Computed values

Hg2MnReO6 (Fm-3m)
functional: DFT-PBEsol
remark: not the ground state
density of states within about 0.4 eV of the Fermi energy: 0.397 states/eV per atom
spin polarisation in the vicinity of the Fermi level: 31.77 %
largest atomic spin magnetic moment: 3.543 μ_B

BiFe2AlO6 (R3), neutral lithium interstitial defect, 40-atom supercell
functional: r²SCAN0
remark: doubtful
theoretical max. energy gap near E_F: 1.982 eV

delta-AuSn (P63/mmc), Cu substituting for Au, 12.5% Cu
functional: DFT-PBE
density of states within about 0.4 eV of the Fermi energy: 0.374 states/eV per atom

LiCuAl10O16 (P2/m)
functional: HSEsol
remark: doubtful: it includes the strain energy of another functional's geometry
LiAl5O8–CuAl5O8 mixing energy (Pmna endmembers as reference): 2.774 meV atom⁻¹

Hg2STe (R3m)
functional: DFT-PBE
density of states within about 0.2 eV of the Fermi energy: 0.074 states/eV per atom

AuAl (P21/m), (100)-oriented surface, t_film = 6.4 Å
functional: PBE+D3(BJ)
remark: doubtful: it includes the strain energy of another functional's geometry
γ_surf: 1.60 J/m²

NaLi5Cl4Br2 (C2/m)
functional: DFT-PBEsol
directionally averaged hole effective mass (harmonic mean): 1.108 m_0
G_H: 19.21 GPa
Young's modulus E in the Hill approximation: 47.63 GPa
maximum zone-centre vibrational frequency of the computational cell: 379.7 cm^-1
Li3Cl2Br–Na3Cl2Br mixing energy (Immm endmembers as reference): 10.23 meV atom⁻¹
Hill-averaged Poisson ratio: 0.240

hexagonal close-packed lutetium, (0001)-oriented surface, t_film = 21.9 Å
functional: DFT-r2SCAN
theoretical band-gap energy: 0.00 eV
expt.: bulk Lu (P63/mmc): band gap 0 eV (a metal, no gap)

CuFeMn2O6 (R3), neutral oxygen-site vacancy (3-fold site), 40-atom supercell
functional: WC
M_tot per cell: 6 μ_B
largest atomic spin magnetic moment: 3.675 μ_B

IrRu2NiGe2 (P-4m2)
functional: DFT-PBE
E_form: -0.03 eV per atom

manganese pyrovanadate (C2/m), ruthenium incorporated on the vanadium sublattice, 1 out of 6
functional: DFT-r2SCAN
M_tot per cell: 29 μ_B
largest atomic spin magnetic moment: 3.821 μ_B

WTiO4 (Imm2), (100)-oriented surface, t_film = 6.0 Å
functional: DFT-PBEsol
E_vac − E_CBM: 3.96 eV

shandite-type Ni3Sn2S2 (R-3m)
functional: DFT-PBE
remark: doubtful
density of states within about 0.4 eV of the Fermi energy: 0.488 states/eV per atom

Ba2YRuO6 (Fm-3m), Hf substituting for Y, 1 in 4
functional: DFT-PBEsol
remark: doubtful: the moment doesn't fit the electron count, so bands are partly filled on this k-mesh
M_tot per cell: 7.598 μ_B
largest atomic spin magnetic moment: 1.581 μ_B

Pd3Ni3Ge2Si (Pm)
functional: DFT-PBEsol
crystal density: 9.430 g/cm3
⟨d_NN⟩: 2.366 Å
lattice constant a: 6.268 Å
lattice constant b: 3.408 Å
c-axis lattice parameter: 6.309 Å
conventional unit cell angle β: 119.1 degrees

ordered Hf0.75Zr0.25S2 (P-3m1), neutral hydrogen interstitial defect, 36-atom supercell
functional: DFT-r2SCAN
remark: doubtful
M_tot per cell: 0.434 μ_B
largest atomic spin magnetic moment: 0.043 μ_B

BaPtP (P213), neutral phosphorus-site vacancy, 24-atom supercell
functional: DFT (LDA)
average outward relaxation of the first-neighbor shell around the defect: 0.345 Å
largest atomic shift in the host crystal: 0.350 Å

Ti4Ge2Ni5Si (C2)
functional: MACE-MPA-0 (machine-learned potential)
maximum zone-centre vibrational frequency of the computational cell: 282.0 cm^-1

niobium (Im-3m), (110)-oriented surface, t_film = 11.7 Å
functional: WC
remark: doubtful: it includes the strain energy of another functional's geometry
γ_surf: 2.36 J/m²
expt.: Nb (Im-3m): mean surface energy 2.1 J/m² (high temperature, printed temperature unit doubtful)

Hf2Ti2CN3 (R-3m)
functional: DFT-r2SCAN
remark: doubtful: it includes the strain energy of another functional's geometry
E_form: -1.76 eV per atom

WTeMo2O12 (Imm2)
functional: DFT (LDA)
mean atomic volume: 13.4 Å³/atom

MgPb3Se4 (R-3m), neutral interstitial lead, 32-atom cell, μ_i = μ_i(pure element)
functional: DFT-PBEsol
remark: doubtful: it includes the strain energy of another functional's geometry
defect formation energy: 2.48 eV

Sb2SeSI2 (Pmc21)
functional: DFT (LDA)
remark: doubtful: it includes the strain energy of another functional's geometry
E_form: -0.67 eV per atom

ordered Zr0.5Ti0.5Si (Pmn21)
functional: DFT-PBEsol
density of states within about 0.4 eV of the Fermi energy: 0.367 states/eV per atom